{"compound": "galena (PbS)", "space_group": "Fm-3m", "system": "+3.6% biaxial strain in the (001) plane", "method": "DFT (r2SCAN)", "V/N [Å³ per atom]": 28, "measured": "unstrained PbS (Fm-3m): volume 25.86 Å³/atom (120 K, diffraction)"}
{"compound": "2H graphite (carbon)", "system": "biaxial ε∥ = +1.5%, (0001) plane", "method": "rev-vdW-DF2", "lattice constant a [angstrom]": 2.505, "c-axis lattice parameter [angstrom]": 6.639, "ρ [g/cm3]": 2.211, "mean nearest-neighbour (NN) spacing [angstrom]": 1.446, "shortest C–neighbor distance in the first coordination shell [angstrom]": 1.446, "maximum distance from C to its first-shell neighbors [angstrom]": 1.446, "measured": "unstrained C (2H graphite, P63/mmc): a = 2.47, c = 6.724 Å (X-ray powder diffraction); unstrained C (graphite, P63/mmc): density 2300 kg/m³ (293 K)"}
{"compound": "VWN", "space_group": "P4/nmm", "method": "DFT-PBE", "heat of formation [eV atom⁻¹]": -0.3}
{"compound": "zinc-blende boron arsenide", "system": "+1.2% [111] uniaxial strain", "method": "DFT-PBEsol", "V/N [Å³ per atom]": 14, "measured": "unstrained BAs (F-43m): volume 13.63 Å³/atom (diffraction)"}
{"compound": "AgAl3", "space_group": "Pm-3m", "method": "DFT-PBEsol", "lattice constant a [angstrom]": 4.034, "ρ [g/cm3]": 4.776, "mean nearest-neighbour (NN) spacing [angstrom]": 2.852}
{"compound": "BeTe (beryllium telluride)", "space_group": "F-43m", "method": "DFT-PBEsol", "remark": "without LO-TO splitting", "highest-frequency Γ mode without LO–TO splitting [cm^-1]": 477, "measured": "BeTe (F-43m): highest zone-centre phonon 461 cm⁻¹ (film, Raman scattering)"}
{"compound": "thiogallate-type cadmium aluminum selenide", "method": "DFT-PBEsol", "minimum optical phonon frequency ω_min at the Γ point (imaginary modes negative) [cm^-1]": 64.78, "average lattice thermal conductivity at 300 K [W m-1 K-1]": 4.442, "lattice thermal conductivity perpendicular to the c axis at 300 K [W m-1 K-1]": 4.357, "c-axis lattice thermal conductivity at 300 K [W m-1 K-1]": 4.613, "mean phonon thermal conductivity κph at 300 K, excluding phonon-isotope scattering [W m-1 K-1]": 4.530}
{"compound": "fcc rhodium metal", "method": "DFT-PBE", "V/N [Å³ per atom]": 14, "measured": "volume 13.75 Å³/atom (diffraction)"}
{"compound": "ScB3N4", "space_group": "P-43m", "method": "DFT-PBEsol", "V/N [Å³ per atom]": 8}
{"compound": "AlTi2B", "space_group": "P6_3/mmc", "method": "BLYP", "density of electronic states g(E) within roughly 0.2 eV on either side of the Fermi level [states/eV per atom]": 0.692}
{"compound": "MoW2", "space_group": "I4/mmm", "method": "DFT-PBE", "V/N [Å³ per atom]": 16}
{"compound": "HfSiC2", "space_group": "R3m", "method": "MACE-MPA-0 (machine-learned potential)", "V/N [Å³ per atom]": 13}
{"compound": "rock-salt NaCl", "space_group": "Fm-3m", "system": "-0.75% biaxial strain in the (001) plane", "method": "DFT (LDA)", "V/N [Å³ per atom]": 20, "measured": "unstrained NaCl (Fm-3m): volume 22.43 Å³/atom (298 K, diffraction)"}
{"compound": "K2S", "space_group": "Fm-3m", "method": "GW (G₀W₀@PBEsol)", "calculated direct band gap [eV]": 4.242}
{"compound": "AuCu3-type In3Y", "space_group": "Pm-3m", "system": "biaxial ε∥ = +0.5%, (001) plane", "method": "PET-OMat-S (machine-learned potential)", "minimum optical phonon frequency ω_min at the Γ point (imaginary modes negative) [cm^-1]": 84.81}
{"compound": "hexagonal close-packed osmium", "method": "r2SCAN+rVV10", "elastic Debye temperature θD [K]": 482.0, "measured": "Debye temperature 500 K (hexagonal)"}